Calculated properties

iron tantalum oxide (FeTa2O6) [C2/m], (010) facet, film thickness 7.5 Å / r²SCAN / calculated band gap 0.75 eV
zinc tantalum nitride (Zn2TaN3) [Cmc2_1], (100) facet, film thickness 4.9 Å / HSE / calculated band gap 3.17 eV; vs expt.: Zn2TaN3 (alloy, P63mc): band gap = 2.4 eV (film, UV-Vis absorption)
AlBN2 [P3m1] / HSEsol / calculated band gap 5.37 eV
ordered Ba2Mg0.5Zn0.5Bi2 [I222] / HSE / calculated band gap 0.85 eV
hafnium tantalum vanadium carbide (HfTaVC2) [R3m], (11-20) facet, film thickness 6.2 Å / HSE03 / calculated band gap 0.00 eV
Ba2CdAsBi [Cmc21], (110) surface, 18.3 Å film / HSE / calculated band gap 0.79 eV
ScHf2Zr3N6 [C2/m], (010) surface, 9.6 Å film / HSE / calculated band gap 0.00 eV
calcium nickel antimonide (CaNi4Sb2) [I4/mcm], (100) facet, film thickness 7.6 Å / HSE / calculated band gap 0.00 eV
PtPdV6Si3Ge [Pm] / r²SCAN / calculated band gap 0.00 eV
Nb-Mo compound NbMo2 [Fd-3m] / HSE12s / calculated band gap 0.00 eV
Ca-Cu-Al compound CaCu2Al3 [P6/mmm] / HSEsol / calculated band gap 0.00 eV
calcium nickel antimonide (CaNi3Sb2) [C2/m] / TASK / calculated band gap 0.00 eV
Lu-Zn compound LuZn2 [Imma], (110) facet, film thickness 7.3 Å / HISS / calculated band gap 0.00 eV
Mg-Ag-Sn compound MgAgSn [F-43m], (110) facet, film thickness 4.6 Å / HSE / calculated band gap 0.00 eV
Pd-Zn-In compound Pd2ZnIn [Fm-3m], (110) facet, film thickness 4.4 Å / r²SCAN / calculated band gap 0.00 eV
Sc3AlN4 [Pmmn] / vdW-DF-C09 / calculated band gap 0.25 eV
H2P2ZrO6 [P-3], sheet, 2 layers / rVV10 / calculated band gap 4.59 eV
Ni6SnTe2 [I4mm], (100) surface, 3.7 Å film / GGA-PBEsol / calculated band gap 0.00 eV
ordered PuOI0.75Cl0.25 [I4mm] / GGA-PBEsol (remark: doubtful) / calculated band gap 0.00 eV
MgHgZn2Te4 [P3m1] / HSE / calculated band gap 1.30 eV
Sc-Zr-Pt-Pd compound ScZrPtPd, (110) thin film, roughly 9 angstroms thick / N12 / calculated band gap 0.00 eV
LiMgN [F-43m] / GW (G0W0@r2SCAN) / calculated band gap 3.64 eV; vs expt.: LiMgN (alloy, Fm-3m): band gap = 3.3 eV
Y-Sc-Zn-In compound YScZnIn [P4_2/mmc] / HISS / calculated band gap 0.00 eV
PbMgAsO4F [C2/c] / HSE / calculated band gap 4.75 eV
Ti-Ag-Pd-Zn compound Ti8AgPdZn2 [I4/mmm] / r²SCAN / calculated band gap 0.00 eV
vanadium molybdenum silicide (VMoSi) [P-62m], (10-10) facet, film thickness 11.5 Å / DFT-LDA / calculated band gap 0.00 eV
Ni6BSn2 [Fm-3m], (111) facet, film thickness 17.4 Å / PBEsol+DMFT / calculated band gap 0.00 eV
rubidium magnesium antimonide (RbMgSb) [P4/nmm] / HSE / calculated band gap 1.64 eV
calcium bismuth antimonide (Ca2BiSb) [R3m], (11-20) facet, film thickness 4.9 Å / r2SCAN+SOC / calculated band gap 0.35 eV
LaTa2Fe3 [P4/mmm], (110) surface, 8.6 Å film / AM05 / calculated band gap 0.00 eV
cesium potassium iodide (Cs2KI3) [P-3m1] / EV93 / calculated band gap 4.51 eV
titanium selenide (TiSe2) [R-3m], two-dimensional crystal, 2 ML / r²SCAN / calculated band gap 0.00 eV; vs expt.: TiSe2 (normal phase, 3 trilayers, P-3m1): band gap = 0.04 eV (few layers, film, 3 layers, 300 K, ARPES lineshape fitting)